Simulation summary

[HSE06] EuZnGeS4 (space group Fddd): volume = 24 Å³/atom; vs measured: volume = 23.04 Å³/atom (296 K, diffraction)